First-principles data

Rb<sub>2</sub>TeO<sub>3</sub> (P2<sub>1</sub>/c, #14) by r²SCAN+rVV10 => D<sub>calc</sub> 4.48 g/cm³, ΔE vs. competing phases -98 meV atom⁻¹, cohesive energy (E<sub>coh</sub>) 3.76 eV atom⁻¹
AlLiO<sub>2</sub> (Pmmn, #59) by r2SCAN => volume 8.0 Å³/atom [expt.: AlLiO2 (P41212): volume = 10.52 Å³/atom (diffraction)]
Pd<sub>5</sub>B<sub>2</sub>(10-10) surface (P-3m1, #164) by r2SCAN => surface formation energy 1.38 J m-2
Pt3Ga2Si4 (P-3m1) by r2SCAN => magnetic moment 0.00 μB/atom
MnMgO<sub>2</sub> (R-3m, #166) by r²SCAN+U => oxygen evolution overpotential η 0.76 V, reaction Gibbs energy ΔG of the OH-to-O step 1.41 eV, free energy of adsorption ΔG<sub>ads</sub> of OH 0.73 eV, absolute difference between 1.6 eV and the free energy change of the OH-to-O step 0.19 eV
Pt<sub>14</sub>Te<sub>25</sub> (Cm, #8) by r²SCAN+D4 => formation energy -0.41 eV atom⁻¹
CsKGa<sub>2</sub>O<sub>7</sub>B<sub>2</sub> (C222<sub>1</sub>, #20) by r2SCAN => formation energy -2.29 eV atom⁻¹
Al<sub>2</sub>Zn<sub>12</sub>AgCs (P-62m, #189) by r²SCAN+rVV10 => formation energy 0.01 eV atom⁻¹